When Ga2PdRhTi2 (space group #187) is calculated with DFT-PBEsol (remark: without LO-TO splitting), the highest phonon wavenumber at q = 0 (without LO–TO splitting) is 303 cm-1.
When Mg2SeTe (space group #156) (P = 3 GPa) is calculated with PET-OMAD-S (machine-learned potential) (remark: without LO-TO splitting), the highest phonon wavenumber at q = 0 (without LO–TO splitting) is 314 cm-1.
We ran EAM (force field) on TaCuAl (space group Imma) (remark: doubtful: it relaxed to a cell whose proportions differ from the given one's by over 8%; without LO-TO splitting) and found that its highest phonon wavenumber at q = 0 (without LO–TO splitting) is 445 cm-1.
We ran DFT-PBEsol on Al2NiIr2FeTi2 (space group #115) (remark: without LO-TO splitting) and found that its highest phonon wavenumber at q = 0 (without LO–TO splitting) is 389 cm-1.
We ran DFT-r2SCAN on AlNb8 (space group #69) (remark: without LO-TO splitting) and found that its highest phonon wavenumber at q = 0 (without LO–TO splitting) is 292 cm-1.
We ran DFT-PBEsol on CaMgIn2 (space group Fm-3m) (remark: without LO-TO splitting) and found that its highest phonon wavenumber at q = 0 (without LO–TO splitting) is 182 cm-1.
We ran DFT-r2SCAN on InCoO4 (space group #14) (remark: without LO-TO splitting) and found that its highest phonon wavenumber at q = 0 (without LO–TO splitting) is 698 cm-1.
When Mg2SbH (space group #129) is calculated with DFT-PBEsol (remark: without LO-TO splitting), the highest phonon wavenumber at q = 0 (without LO–TO splitting) is 1132 cm-1.
We ran DFT-r2SCAN on SnCdCu2S2Te2 (space group #42) (remark: without LO-TO splitting) and found that its highest phonon wavenumber at q = 0 (without LO–TO splitting) is 293 cm-1.
We ran DFT-PBEsol on AgRu4Nb3 (space group #139) (remark: without LO-TO splitting) and found that its highest phonon wavenumber at q = 0 (without LO–TO splitting) is 254 cm-1.
When In2SeBr4 (space group I4/mmm) is calculated with DFT (LDA) (remark: without LO-TO splitting), the highest phonon wavenumber at q = 0 (without LO–TO splitting) is 175 cm-1.
When Al2Li2SeS3 (space group #5) is calculated with HISS (remark: without LO-TO splitting), the highest phonon wavenumber at q = 0 (without LO–TO splitting) is 448 cm-1.
When CuRbSeTe2 (space group #15) (constrained to the RbAuSeTe2 lattice) is calculated with DFT-PBEsol (remark: without LO-TO splitting), the highest phonon wavenumber at q = 0 (without LO–TO splitting) is 215 cm-1.
When unstrained PbS (Fm-3m) is measured, the highest zone-centre phonon is 65.04 cm⁻¹ (300 K, zone-centre TO phonon). When galena (lead sulfide) ([110], [001] shear strain component = +3%) is calculated with rVV10 (remark: without LO-TO splitting), the highest phonon wavenumber at q = 0 (without LO–TO splitting) is 71 cm-1.
When ZrIrCoAl (space group F-43m) (+1.2% biaxial strain in the (001) plane) is calculated with MACE-MPA-0 (machine-learned potential) (remark: without LO-TO splitting), the highest phonon wavenumber at q = 0 (without LO–TO splitting) is 292 cm-1.
When LaAl2Ge2 (space group P-3m1) is calculated with DFT-HSE06 (remark: without LO-TO splitting), the highest phonon wavenumber at q = 0 (without LO–TO splitting) is 301 cm-1.
When GaMnCo2 (Fm-3m) is measured, the highest zone-centre phonon is 260 cm⁻¹ (film, room-temperature infrared reflectance and transmittance). When Heusler GaMnCo2 (+2% equibiaxial strain in (111), other strain components zero) is calculated with PET-OMat-S (machine-learned potential) (remark: without LO-TO splitting), the highest phonon wavenumber at q = 0 (without LO–TO splitting) is 251 cm-1.
When GaAg3 (space group #221) (+1.6% equibiaxial strain in (111), other strain components zero) is calculated with DFT-HSE06 (remark: without LO-TO splitting), the highest phonon wavenumber at q = 0 (without LO–TO splitting) is 143 cm-1.
When Al3CuIrRu (space group #10) is calculated with SevenNet-0 (machine-learned potential) (remark: without LO-TO splitting), the highest phonon wavenumber at q = 0 (without LO–TO splitting) is 348 cm-1.
We ran PET-OMat-S (machine-learned potential) on Pb2GeSn (space group #156) (-0.8% (0001) biaxial strain) (remark: without LO-TO splitting) and found that its highest phonon wavenumber at q = 0 (without LO–TO splitting) is 165 cm-1.
We ran DFT-PBEsol on V2ZrScP2 (space group #107) (remark: without LO-TO splitting) and found that its highest phonon wavenumber at q = 0 (without LO–TO splitting) is 379 cm-1.
When Cd2MgSeSTe (space group #8) (+1% (001) biaxial strain) is calculated with DFT-r2SCAN (remark: without LO-TO splitting), the highest phonon wavenumber at q = 0 (without LO–TO splitting) is 326 cm-1.
When CaTlSbBr2F4 (space group C2) is calculated with PET-MAD-S 1.6 (machine-learned potential) (remark: without LO-TO splitting), the highest phonon wavenumber at q = 0 (without LO–TO splitting) is 387 cm-1.
We ran DFT-HSE06 on ScCo2Sn (space group Fm-3m) (remark: doubtful; without LO-TO splitting) and found that its highest phonon wavenumber at q = 0 (without LO–TO splitting) is 259 cm-1.
When Bi3Ga3Cd3SeS2 (space group #8) is calculated with PET-OMat-S (machine-learned potential) (remark: without LO-TO splitting), the highest phonon wavenumber at q = 0 (without LO–TO splitting) is 271 cm-1.
When GaScN2 (space group #156) ([1-100] axis strained uniaxially by -4.5%) is calculated with PET-MAD-S 1.6 (machine-learned potential) (remark: without LO-TO splitting), the highest phonon wavenumber at q = 0 (without LO–TO splitting) is 659 cm-1.
We ran DFT (LDA) on Li2KRbSe2 (space group #99) (-1.5% (110) biaxial strain) (remark: without LO-TO splitting) and found that its highest phonon wavenumber at q = 0 (without LO–TO splitting) is 381 cm-1.
When MoFe8 (space group I4/mmm) is calculated with PET-OMat-S (machine-learned potential) (remark: without LO-TO splitting), the highest phonon wavenumber at q = 0 (without LO–TO splitting) is 294 cm-1.
When Tl2MoNaF6 (space group #225) (-1% (111) biaxial strain) is calculated with DFT-HSE06 (remark: without LO-TO splitting), the highest phonon wavenumber at q = 0 (without LO–TO splitting) is 529 cm-1.
We ran r2SCAN+D3(BJ)-ATM on Al3CuP2Se2 (space group #115) (+2% (001) biaxial strain) (remark: without LO-TO splitting) and found that its highest phonon wavenumber at q = 0 (without LO–TO splitting) is 443 cm-1.
We ran PET-OMat-S (machine-learned potential) on MnLaSi3 (space group #107) (remark: without LO-TO splitting) and found that its highest phonon wavenumber at q = 0 (without LO–TO splitting) is 395 cm-1.
We ran PET-OMat-S (machine-learned potential) on cobalt phosphoselenide (CoPSe) (space group #198) (constrained to the RhPSe lattice) (remark: without LO-TO splitting) and found that its highest phonon wavenumber at q = 0 (without LO–TO splitting) is 342 cm-1.